DFT results

Within MEAM (force field), Ni2FeCo (space group I-4m2) is found to have a volume of 11.3 Å³/atom.
Within HSE06, Ca2Ni4AgSb3 (space group P-4m2) is found to have a volume of 19.1 Å³/atom.
Within PET-OMat-S (machine-learned potential), PdNi5 (space group P-62m) is found to have a volume of 11.6 Å³/atom.
Within PBEsol, WNi4 (space group I4/m) is found to have a volume of 11.3 Å³/atom. In experiments on it, the volume is 11.67 Å³/atom (diffraction).
WZ indium monophosphide (-0.8% biaxial strain in the (10-10) plane) was studied in Vashishta (force field), where its volume equals 25.6 Å³/atom. Experiment gives unstrained InP (F-43m) a volume of 25.03 Å³/atom (diffraction).
ScTa5 (space group Cmmm) (at 1 GPa) was studied in optB88-vdW, where its volume equals 18.6 Å³/atom.
TlLi2BiCl6 (space group R-3) (at 2 GPa) was studied in PBEsol, where its volume equals 25.7 Å³/atom.
W2Ir3Co3 (space group P-6m2) was studied in SevenNet-l3i5 (machine-learned potential), where its volume equals 13.5 Å³/atom.
Cr3Te2Se2 (space group C2/m) was studied in r2SCAN+rVV10, where its volume equals 22.4 Å³/atom.
Within r2SCAN, ScNiCoGe (space group F-43m) (at 15 GPa) is found to have a volume of 12.1 Å³/atom.
Within r2SCAN+D3(BJ), C16H8S3 (space group P212121) is found to have a volume of 11.1 Å³/atom. In the lab, it shows a volume of 11.37 Å³/atom (173 K, diffraction).
Sn5SiC4 (space group Cm) (at 16 GPa) was studied in CHGNet 0.3.0 (machine-learned potential), where its volume equals 15.4 Å³/atom.
silver thioaluminate (space group R-3m) was studied in HSE06, where its volume equals 19.8 Å³/atom. When AgAlS2 (P3m1) is measured, the volume is 18.14 Å³/atom (diffraction).
Within LDA, C4H2N4S4 (space group C2/c) (at 3 GPa) is found to have a volume of 11.6 Å³/atom. As measured, C4H2N4S4 (C2/c) at ambient pressure has a volume of 15.05 Å³/atom (291 K, diffraction).
Within MACE-MPA-0 (machine-learned potential), Ni2Co3Ru5 (space group Amm2) (Amm2 order with 60% unlike pairs) is found to have a volume of 12.6 Å³/atom.
Within SevenNet-l3i5 (machine-learned potential), Pd3Si4 (space group C2/m) is found to have a volume of 16.2 Å³/atom.
TiNiCu2 (space group P21/m) (+1% biaxial strain in the (001) plane) was studied in HSE06, where its volume equals 12.8 Å³/atom.
MgPbP2 (space group I-42d) (+0.8% uniaxial strain along [001]) was studied in r2SCAN, where its volume equals 26.5 Å³/atom.
Within MACE-MPA-0 (machine-learned potential), Sc3O4Br (space group P4/mmm) is found to have a volume of 14.6 Å³/atom.
Mn2RuAuSb2 (space group P-4m2) (+2% uniaxial strain along [110]) was studied in PET-OMat-S (machine-learned potential), where its volume equals 20.3 Å³/atom.
C6H4Br2O2Se (space group Pc) (at 0.5 GPa) was studied in HSE06+D3(BJ), where its volume equals 13.3 Å³/atom. When C6H4Br2O2Se (Pc) at ambient pressure is measured, the volume is 13.96 Å³/atom (120 K, diffraction).
In3GaAl3Sb7 (space group R3m) was studied in HSE06, where its volume equals 31.7 Å³/atom.
Within rVV10, Nb2Re2STe7 (space group P3m1) is found to have a volume of 26.4 Å³/atom.
Within r2SCAN, YTiPt2 (space group P4/mmm) is found to have a volume of 18.4 Å³/atom.
Within r2SCAN, Ba2RhPdSn4 (space group Amm2) (-3% biaxial strain in the (100) plane) is found to have a volume of 26.6 Å³/atom.
V5CrRu4 (space group P4/mmm) was studied in r2SCAN+rVV10, where its volume equals 13.0 Å³/atom.
Fe3IrN (space group Pm-3m) was studied in PBEsol, where its volume equals 10.7 Å³/atom.
Sc2TiInO6 (space group R3) (at 4 GPa) was studied in PET-OMat-S (machine-learned potential), where its volume equals 11.7 Å³/atom.
Within r2SCAN, CaLaAuSSe2 (space group Cmcm) (at 4 GPa) is found to have a volume of 23.4 Å³/atom.
Within PBEsol, CaAuGa6 (space group P4/mmm) (at 20 GPa) is found to have a volume of 16.1 Å³/atom.
Within HISS, D022 niobium trialuminide (space group I4/mmm) is found to have a volume of 15.6 Å³/atom.
W2Sn2S5Se3 (space group P3m1) was studied in rev-vdW-DF2, where its volume equals 21.6 Å³/atom.